Computed values

Compound & Symmetry & Case & Theory & Remark & Result & measured \\
\hline
Ca2PdAu & Fm-3m & - & r2SCAN+SOC & - & computed band gap 0.00 eV & - \\
Mn2Fe3Pd & C2/m & (010) surface, 5.3 Å film & r²SCAN & doubtful: it includes the strain energy of another functional's geometry & surface energy 1.35 J/m² & - \\
Nb3CrAl2C2 & P3m1 & - & PET-OMat-S (machine-learned potential) & without LO-TO splitting & highest zone-center phonon 646 cm⁻¹ & - \\
orthorhombic Mg2 Rh3 Si1 & #65 & (010) surface plane, 19.0 Å slab & r²SCAN & - & mean distance to the nearest neighbour 2.548 Å; distance between the film's outermost nuclei 17.38 Å; shortest distance between two atoms 2.461 Å & - \\
rhombohedral B1 Se2 Ta2 & #166 & freestanding sheet, 1-layer slab & r²SCAN & - & density of states within about 0.2 eV of the Fermi level 0.310 states/eV per atom & - \\
CrIr3 & Pm-3m & Ni substituting for Ir, 8.33% Ni & PBEsol & - & density of states within about 0.4 eV of the Fermi level 0.793 states/eV per atom; spin polarisation near the Fermi level 37.90 %; net spin moment of the cell 4.837 μB; largest spin moment on one atom 1.629 μB & - \\
tetragonal Ge2 La1 Ru2 & #139 & (100) surface plane, 4.3 Å slab & r²SCAN & - & surface energy 1.76 J/m² & - \\
trigonal La1 Si2 Sr1 Zn2 & #164 & (11$\bar{2}$0) surface plane, 8.4 Å slab & TASK & - & ionization energy 2.75 eV & - \\
tetragonal S2 Se1 Te1 Zn4 & #82 & neutral $\mathrm{S_{Se}}$, 32-atom supercell, elemental reference states & r2SCAN+SOC & doubtful: it includes the strain energy of another functional's geometry & formation energy -0.19 eV & - \\
orthorhombic Co1 V11 & #71 & (001) surface plane, 6.1 Å slab & LDA & - & density of states within about 0.2 eV of the Fermi level 1.740 states/eV per atom & - \\
Mg2TeS & Cm & - & PET-OMAD-S (machine-learned potential) & - & formation energy -1.08 eV per atom & - \\
Ga7AlP4As4 & R3m & - & TPSS & doubtful: it includes the strain energy of another functional's geometry & formation energy -0.39 eV per atom & - \\
Cs2UO4 & I4/mmm & (100) surface, 4.4 Å film & r²SCAN & - & surface energy 0.49 J/m² & - \\
monoclinic Cu1 Hg1 O2 & #12 & - & PBEsol & - & density of states within about 0.2 eV of the Fermi level 0.361 states/eV per atom; mean Fermi velocity 3.032 10⁵ m/s; spin polarisation near the Fermi level -25.60 %; largest spin moment on one atom 0.233 μB & - \\
trigonal Co1 S1 Te1 & #156 & - & rVV10 & - & bulk modulus 54 GPa & - \\
tetragonal Al2 Sc9 Zr1 & #123 & $\mathrm{Sn_{Al}}$, substitution level 1/4 & EV93 & - & density of states within about 0.4 eV of the Fermi level 1.350 states/eV per atom & - \\
tetragonal Ag2 In3 & #127 & (100) surface plane, 11.2 Å slab & r²SCAN & - & density of states within about 0.2 eV of the Fermi level 0.359 states/eV per atom & - \\
Hf4Ti4Al15Ga & Cm & far pair & SG4 & - & density of states within about 0.4 eV of the Fermi level 0.433 states/eV per atom & - \\
tetragonal Cu2 La2 Mg1 & #127 & - & r²SCAN & - & density of states within about 0.2 eV of the Fermi level 0.845 states/eV per atom & - \\
trigonal Al1 La1 Si2 & #164 & - & PBEsol & - & volume 21.1 Å³ per atom & volume 21.80 Å³/atom (diffraction) \\
hexagonal Au1 Cu2 Mg3 Y3 & #189 & - & HSE06 & - & computed band gap 0.00 eV & - \\
monoclinic Cd6 S1 Se4 Te1 & #8 & - & CAM-B3LYP & - & computed widest gap near the Fermi level 3.929 eV; computed gap between filled and empty levels 3.929 eV & - \\
FeCo2Se4 & C2/m & (001) surface, 5.3 Å film & PBEsol & - & density of states within about 0.2 eV of the Fermi level 0.903 states/eV per atom; spin polarisation near the Fermi level -12.07 %; largest spin moment on one atom 1.337 μB & - \\
tetragonal Sb1 Y1 Zr1 & #139 & $\mathrm{Pb_{Sb}}$, substitution level 1/10 & HSE06 & - & density of states within about 0.4 eV of the Fermi level 0.815 states/eV per atom & - \\
Hf2Zr2VSe10 & C2/m & - & SOGGA & - & density of states within about 0.4 eV of the Fermi level 0.335 states/eV per atom; spin polarisation near the Fermi level 59.24 %; largest spin moment on one atom 1.274 μB & - \\
BiSF & Pnma & Sn substituting for Bi, 1 in 8 & LDA & doubtful: the moment doesn't fit the electron count, so bands are partly filled on this k-mesh & computed widest gap near the Fermi level 0.788 eV; computed gap between filled and empty levels 0.000 eV & - \\
orthorhombic Al8 Co2 Fe1 & #71 & (001) surface plane, 15.9 Å slab & PBEsol+DMFT & not the ground state & largest lasting moment of a d shell in the paramagnet 0.529 μB; largest instantaneous moment of a d shell 1.751 μB; mass enhancement of the quasiparticles 1.438 & - \\
orthorhombic Al1 Co1 Ti1 & #63 & - & PBEsol & - & formation energy -0.50 eV per atom & - \\
CaTiO3 & R-3 & neutral O vacancy, 40-atom cell & HSE06 & - & computed widest gap near the Fermi level 3.448 eV; computed gap between filled and empty levels 1.937 eV & undoped CaTiO3 (orthorhombic perovskite, Pnma): band gap 3.46 eV \\
CaPt3Ga2 & P6/mmm & - & r²SCAN & doubtful & density of states within about 0.4 eV of the Fermi level 0.231 states/eV per atom & - \\
orthorhombic Cd2 Hg3 Te5 & #44 & (100) surface plane, 9.2 Å slab & HSE06 & - & ionization energy 5.50 eV & - \\
triclinic Al5 Co2 Rh1 Ru2 & #1 & $\mathrm{Ni_{Co}}$ (14-fold site), substitution level 1/6 & MACE-MPA-0 (machine-learned potential) & - & substitution energy -0.23 eV & - \\